Crystal; Space group; System; experimental value; Functional; Remark; Volume per atom [A^3/atom]
sodium sulfide; P63/mmc; at 8 GPa; Na2S (Fm-3m) at ambient pressure: volume 23.39 Å³/atom (diffraction); PBEsol+D3(BJ); -; 15.8
indium monosulfide; Fm-3m; -; InS (Pnnm): volume 23.29 Å³/atom (diffraction); PET-OMAD-S (machine-learned potential); -; 22.0
RbKAu2; Fm-3m; at 3 GPa; -; MACE-MPA-0 (machine-learned potential); -; 29.4
ordered WGe0.2Si1.8; Fmm2; -2.4% uniaxial strain along [010]; -; GGA-PBE; -; 13.6
As1 B4 P2 Sb1; Cm; -; -; GFN1-xTB (tight binding); -; 13.3
CuSbS2; R3m; -; CuSbS2 (Pnma): volume 20.70 Å³/atom (diffraction); GGA-PBE; -; 22.7
HfSnO4; P-4m2; -; -; PET-OMat-S (machine-learned potential); -; 11.7
ZnS; P63/mmc; -; ZnS (P63mc): volume 19.81 Å³/atom (diffraction); GGA-PBE; -; 16.8
Hg4SeTe3; P-43m; -; -; SevenNet-0+D3(BJ) (machine-learned potential); -; 33.9
ordered Ta0.25Nb0.75As0.5Sb0.5; Pmm2; -; -; SevenNet-l3i5 (machine-learned potential); -; 19.8
Ge3 Ir1 Nd1; I4mm; -; -; PET-OMat-S (machine-learned potential); -; 20.0
C1 Cr4 N3; Cmmm; -; -; SevenNet-0 (machine-learned potential); doubtful: it relaxed to a cell whose proportions differ from the given one's by over 8%; 8.7
high quartz (silica); -; -1.6% biaxial strain in the (0001) plane; unstrained SiO2 (P6222): volume 13.23 Å³/atom (diffraction); non-SCC DFTB (tight binding); -; 12.9
MgZn2O3; P63mc; at 6 GPa; -; GGA-PBEsol; -; 11.4
Al1 Au1 I4; R-3m; at 1 GPa; -; PBE+D3(BJ); -; 29.9
germanium telluride; P63mc; -; GeTe (Fm-3m): volume 26.81 Å³/atom (diffraction); LDA; -; 31.5
Fe1 Mn1 Ni2; Pmmm; +2% biaxial strain in the (001) plane; -; MEAM (force field); -; 11.9
rock-salt HgTe; Fm-3m; started as rocksalt; HgTe (F-43m): volume 33.50 Å³/atom (diffraction); MACE-MPA-0 (machine-learned potential); -; 29.5
Nb1 O6 Sn1 Sr2; Pmm2; -; -; GGA-PBEsol; -; 13.4
ordered W0.5Mo0.5N; Pmm2; +1% biaxial strain in the (010) plane; -; GGA-PBE; -; 10.4
C5 Ge3; P-43m; -; -; GGA-PBE; -; 10.5
MnFeCo3Ni3; P-4m2; +1% biaxial strain in the (001) plane; -; GGA-PBE; -; 11.2
Br2 Nb1 P2 W1; P-6m2; -; -; LDA; -; 18.2
Al5 Co3; Im-3m; -; -; MACE-MPA-0 (machine-learned potential); -; 12.4